Simulation summary

At the r²SCAN+D3(BJ) level, HfZr2PtSe8 (P2/m) shows an a of 6.135 Å, a unit-cell parameter b of 3.767 Å, a length of lattice vector c of 12.54 Å, a ρ of 6.807 g cm⁻³ and an average nearest-neighbor distance ⟨d_NN⟩ of 2.616 Å. At the PBE0-1/3 level, Al4Ga2P3Sb3 (Pmm2) shows a theoretical minimum vertical band gap of 2.260 eV. At the HSE06+BSE level, BiMnRbCl6 (P312) shows a binding energy E_bind of the lowest momentum-direct exciton of 1.298 eV, an E_X (lowest bright state) of 3.312 eV and a refractive index n at 589 nm with electron-hole interaction of 1.897. According to r²SCAN+D3(BJ), niobium(IV) fluoride (I4/mmm) (+2% biaxial strain in the (001) plane) has a strain energy of 10.49 meV/atom and a direction-averaged in-plane stress σ_ip (positive for tension) of 6.063 GPa. At the optPBE-vdW level, InAu2LaO4 (C2/m) (remark: doubtful) shows a m_h* (harmonic average over directions) of 2.976 mₑ. According to DFT-HSE06, MgNb2 (I4/mmm) has a theoretical band gap E_g of 0.00 eV. At the TM level, Pt3Ta (Pm-3m) (-1% biaxial strain in the (110) plane) shows a V/N of 15.4 Å^3/atom. As measured, unstrained Pt3Ta (Pmmn) has a volume of 15.39 Å³/atom (diffraction). According to DFT-r2SCAN, Sc5Pt4In (P4/mmm) has a V/N of 18.7 Å^3/atom.